Br4Cd2F2Zn (space group P4/mmm); r2SCAN; E_f -1.45 eV atom⁻¹
Au3Mn2Ni3 (space group P-4m2); MACE-MPA-0 (machine-learned potential); E_f -0.03 eV atom⁻¹
AlBi2O6Sc (space group R-3); LDA (remark: doubtful: it includes the strain energy of another functional's geometry); E_f -2.54 eV atom⁻¹
As4CMoTi4 (space group P3m1); PBE (remark: doubtful); E_f -0.52 eV atom⁻¹
AuMgPd6 (space group P4/mmm); PET-OMAD-S (machine-learned potential); E_f -0.26 eV atom⁻¹
Hf2N5Ti2Zr (space group Imm2); MACE-MPA-0 (machine-learned potential); E_f -1.76 eV atom⁻¹
KLaGeO4 (space group P4/nmm); PBEsol; E_f -2.42 eV atom⁻¹
CGe3Ti4 (space group Pm); PBEsol; E_f -0.26 eV atom⁻¹
4H-SZn (space group P6_3mc), P63mc configuration 1 prior to optimization; LDA (remark: doubtful: it includes the strain energy of another functional's geometry); E_f -0.89 eV atom⁻¹ [observed: SZn (F-43m): formation enthalpy -206.1 kJ/mol]
FeO6RuSb2 (space group R3); RPBE (remark: doubtful: it includes the strain energy of another functional's geometry); E_f -0.87 eV atom⁻¹
Br3K6N (space group Fm-3m); PBEsol+D3; E_f -1.11 eV atom⁻¹
CN2NbTi2 (space group Immm); PET-MAD-S 1.6 (machine-learned potential); E_f -1.49 eV atom⁻¹